{"formula": "Ta4AlGe", "sg": "I422", "xc": "DFT-PBEsol", "lowest optical phonon frequency at Γ (imaginary shown as negative) [cm^-1]": 93.63}
{"formula": "Au3AgNi2", "sg": "P4/mmm", "xc": "DFT-r2SCAN", "mass density [g/cc]": 14.95, "avg. NN distance rNN [Å]": 2.682, "a-axis lattice constant [Å]": 2.896, "cell parameter along the c axis [Å]": 10.81, "average distance from the Ni site to its 12 nearest neighbors [Å]": 2.725}
{"formula": "La4Ti3O12", "sg": "R-3", "case": "+0.75% biaxial strain in the (0001) plane", "measured": "unstrained La4Ti3O12 (R-3): volume = 12.33 Å³/atom (diffraction)", "xc": "PET-OMAD-S (machine-learned potential)", "remark": "doubtful: this method may have relaxed the cell to another structure than the given one", "volume per atom [Å³/atom]": 12.9}
{"formula": "ScCu2AlO4", "sg": "P-3m1", "xc": "DFT-r2SCAN", "remark": "doubtful", "mean κ_lat (T = 300 K) [W m-1 K-1]": 17.88, "c-axis component of the lattice thermal conductivity tensor at room temperature [W m-1 K-1]": 25.26, "directionally averaged lattice thermal conductivity at room temperature without isotope scattering [W m-1 K-1]": 18.14}
{"formula": "HfZr4", "sg": "Immm", "xc": "DFT-HSE06", "lowest optical phonon frequency at Γ (imaginary shown as negative) [cm^-1]": 59.56}
{"formula": "KICl2", "sg": "R-3m", "measured": "KICl2 (P21/c): volume = 33.47 Å³/atom (diffraction)", "xc": "DFT-HSE06", "volume per atom [Å³/atom]": 34.0}
{"formula": "stannite Cu2CdSnS4", "sg": "I-42m", "case": "+1.2% uniaxial strain along [100]", "xc": "DFT-PBEsol", "remark": "without LO-TO splitting", "ω_max(Γ) [cm^-1]": 338}
{"formula": "Ca4Ir2InGaN2", "sg": "I4/mmm", "xc": "MACE-MPA-0 (machine-learned potential)", "E_f [eV per atom]": -0.55}
{"formula": "ZnCd3Te4", "sg": "P3m1", "xc": "PET-OMAD-S+D3(BJ) (machine-learned potential)", "volume per atom [Å³/atom]": 31.4}
{"formula": "Cs2K2TiTe4", "sg": "C222", "xc": "DFT-r2SCAN", "calculated energy gap [eV]": 1.88}
{"formula": "B6C", "sg": "R-3m", "xc": "HISS", "remark": "doubtful", "calculated energy gap [eV]": 0.53}
{"formula": "BiSbAs2", "sg": "R3m", "xc": "HSE06+D3(BJ)", "lowest optical phonon frequency at Γ (imaginary shown as negative) [cm^-1]": 58.01}
{"formula": "Hf2PdIr", "sg": "Fm-3m", "case": "on the lattice of Hf2MnIr", "xc": "DFT-PBEsol", "DOS near EF (about ±0.2 eV) [states/eV per atom]": 0.712}
{"formula": "K2SnHfTeSe3", "sg": "Pm", "xc": "mBEEF", "volume per atom [Å³/atom]": 30.2}
{"formula": "RhSn2", "sg": "I4/mcm", "case": "+2% biaxial strain in the (001) plane", "xc": "TM", "DOS near EF (about ±0.2 eV) [states/eV per atom]": 0.381, "half-trace of the in-plane stress tensor (compression negative) [GPa]": 5.023}
{"formula": "HfNi2Cu3", "sg": "Cmmm", "xc": "DFT-PBEsol", "DOS near EF (about ±0.4 eV) [states/eV per atom]": 0.553, "highest Gamma-point phonon wavenumber of the calculated cell [cm^-1]": 378.5}
{"formula": "SnPtS2TeSe", "sg": "C2/m", "case": "+1.2% uniaxial strain along [010]", "xc": "rVV10", "remark": "without LO-TO splitting", "ω_max(Γ) [cm^-1]": 280}
{"formula": "NbPtGe", "sg": "P63mc", "xc": "r²SCAN+rVV10", "volume per atom [Å³/atom]": 16.3}
{"formula": "CdHg5S4Se2", "sg": "P1", "xc": "r²SCAN+D3(BJ)", "E_f [eV per atom]": -0.36}
{"formula": "TaCu2Al", "sg": "Fm-3m", "xc": "RPA@r²SCAN", "E_f [eV per atom]": 0.00}
{"formula": "ZrIrCuZn", "sg": "I-4m2", "xc": "DFT-PBEsol", "DOS near EF (about ±0.2 eV) [states/eV per atom]": 0.499, "mean Fermi velocity ⟨vF⟩ [10⁵ m/s]": 3.237, "modulus of rigidity (Hill average) [GPa]": 38.16, "Hill-averaged Young's modulus [GPa]": 106.7, "elastic stiffness c11 [GPa]": 182.5, "elastic stiffness c12 [GPa]": 163.6}
{"formula": "Al4PAs3", "sg": "I-42m", "xc": "PET-OMAD-S (machine-learned potential)", "E_f [eV per atom]": -0.46}
{"formula": "Ta4GaC2As", "sg": "P-6m2", "xc": "DFT-PBEsol", "electrical resistivity at 300 K [micro-ohm cm]": 17.9}
{"formula": "GaAlN2", "sg": "P4/mmm", "case": "+1% biaxial strain in the (100) plane", "xc": "DFT-PBEsol", "volume per atom [Å³/atom]": 9.0}
{"formula": "ZnO", "sg": "I4cm", "case": "-3% biaxial strain in the (110) plane", "measured": "unstrained ZnO (P63mc): band gap = 3.2 eV (bulk)", "xc": "DFT-HSE06", "calculated energy gap [eV]": 2.72}
{"formula": "GeTe2", "sg": "Fdd2", "case": "-1.5% biaxial strain in the (001) plane", "xc": "DFT-PBEsol", "E_strain [meV atom⁻¹]": 1.704, "half-trace of the in-plane stress tensor (compression negative) [GPa]": -0.522}
{"formula": "HgCd3STe3", "sg": "P3m1", "xc": "MACE-MPA-0 (machine-learned potential)", "E_f [eV per atom]": -0.42}
{"formula": "Cu3Si2", "sg": "R-3m", "case": "+3.38% shear strain between [0001] and [1-100]", "xc": "DFT-PBEsol", "remark": "without LO-TO splitting", "ω_max(Γ) [cm^-1]": 344}
{"formula": "NaAgGa2S2Te2", "sg": "C2", "case": "on the lattice of NaAgAl2S2Te2", "xc": "DFT-r2SCAN", "lowest optical phonon frequency at Γ (imaginary shown as negative) [cm^-1]": 34.07, "average ε∞": 6.553, "zero-frequency electronic refractive index (directional average)": 2.560}
{"formula": "Cs3Ag2Br", "sg": "P4/mmm", "xc": "rev-vdW-DF2", "E_f [eV per atom]": -0.64}
{"formula": "Ag4SnSb", "sg": "P4/mmm", "xc": "DFT-r2SCAN", "E_f [eV per atom]": 0.10}
{"formula": "Sr2MnTeO6", "sg": "Fm-3m", "xc": "DFT-HSE06", "remark": "not the ground state", "highest Gamma-point phonon wavenumber of the calculated cell [cm^-1]": 773.6, "largest local magnetic moment (spin contribution) [μB]": 4.369}